perovskite EuScO3: calculated and measured properties

Volume
- calculated, r2SCAN: 12.63 Å³/atom
- lab: 12.59 Å³/atom (diffraction)